| formula | symmetry | system | theory | remark | result | observed |
|---|---|---|---|---|---|---|
| monoclinic Fe2Ni3Al5 | C2/m | - | PET-OMat-S (machine-learned potential) | - | bulk modulus 165 GPa | - |
| trigonal EuCd2As2 | P-3m1 | - | PBEsol | - | magnetic moment 1.40 μB/atom | saturation moment per atom 1.42 μB (trigonal layered, in a saturating field, 2 K, SQUID magnetisation) |
| germanium(II) telluride | - | film with its surfaces parallel to the (100) planes, ~12 Å thick | revPBE | - | ionization potential 4.17 eV | - |
| tetragonal HfZrCu(100) slab | I4mm | 7.9 Å thick layer | PBEsol | - | density of states within about 0.2 eV of the Fermi level 1.015 states/eV per atom | - |
| cubic carbon | Fd-3m | substitutional silicon, site fraction 1/54 | r2SCAN | doubtful | substitution energy 4.26 eV | - |
| δ-tungsten mononitride(11-20) slab | P-6m2 | 8.5 Å thick layer | PBEsol | - | mean distance to the nearest neighbour 2.120 Å; distance between the film's outermost nuclei 6.966 Å; shortest distance between two atoms 2.082 Å | - |
| 1T-stannic sulfide | - | gallium substituting for tin, site fraction 1/9 | PBE+D3(BJ) | - | lattice constant a 3.666 Å; lattice constant c 5.580 Å; mean distance from the doped site to its 6 nearest neighbours 2.501 Å; change in volume per atom -3.827 % | - |
| beta-AuSe | C2/m | (010) surface, 5.6 Å film | PBE | - | calculated band gap 0.00 eV | bulk AuSe (α, C2/m): band gap 0.6 eV (bulk) |
| cubic Mg2CoO4 | Fd-3m | neutral magnesium vacancy, 28 atoms/cell | PBE | doubtful | calculated gap between filled and empty levels 0.000 eV | - |
| cubic zinc monoselenide(110) slab | - | 6.0 Å thick layer | PBEsol | - | surface energy 0.45 J/m2 | surface energy 0.6 J/m² ((110) face, fracture energy, fracture experiments) |
| trigonal MoCrS2Se2 | P3m1 | neutral selenium vacancy (next to 3 Cr), 24 atoms/cell | LAK | doubtful | net spin moment of the cell 10 μB | - |
| Cu2InAlO4 | C2/m | - | PBE | - | formation energy -1.51 eV/atom | - |
| C54 titanium disilicide | - | neutral silicon vacancy, 36-atom supercell at -3% (010) epitaxial strain | PBE | - | mean outward shift of the defect site's first shell of neighbours -0.035 Å; largest shift of a host atom 0.127 Å | - |
| orthorhombic FeCoNi(010) slab | Imm2 | 7.0 Å thick layer | PBE | - | work function 4.63 eV | - |
| rhombohedral Ti3SnO8 | R-3 | - | PBE | - | density 5.297 g/cm³; mean distance to the nearest neighbour 1.997 Å; lattice constant a 7.062 Å; lattice constant c 8.500 Å; mean distance from Sn to its 6 nearest neighbours 2.111 Å; mean distance from Ti to its 6 nearest neighbours 2.002 Å | - |
| tetragonal ordered Hf0.5Ti0.5GeO4 | I-4m2 | antimony substituting for germanium (site 1 of 2), site fraction 1/4 | SCAN | doubtful: the moment doesn't fit the electron count, so bands are partly filled on this k-mesh | calculated widest gap near the Fermi level 0.986 eV; calculated gap between filled and empty levels 0.000 eV | - |
| cubic ordered Ba0.75Sr0.25S | Pm-3m | - | PET-OMAD-S (machine-learned potential) | - | volume 30.7 Å³/atom | - |
| trigonal TiSnTaS6 | P3m1 | neutral native titanium interstitial, 36 atoms/cell | PBE+D3(BJ) | - | largest shift of a host atom 0.280 Å | - |
| trigonal ordered In0.75Ga0.25Te0.25Se0.75 | P3m1 | - | PBE+D4 | - | calculated widest gap near the Fermi level 0.296 eV; calculated gap between filled and empty levels 0.296 eV | - |
| Tl3Br2I | P-6m2 | (11-20) surface, 4.5 Å film | PBEsol | - | surface energy 0.12 J/m2 | - |
| ZnSnO3 | C2/m | - | PBE | - | electron effective mass 0.21 m_e | - |
| orthorhombic calcium zirconium sulfide(010) slab | Pnma | 7.4 Å thick layer | HSE06@PBE | - | electron affinity 3.57 eV | - |
| GeSiO4 | Pc | - | HSE06@PBE | - | calculated band gap 5.89 eV | - |
| burnt lime | - | film with its surfaces parallel to the (001) planes, ≈14 Å thick, Ca → Mg substitution at the outermost Ca sites | HSE06 | - | calculated smallest direct gap 4.406 eV | - |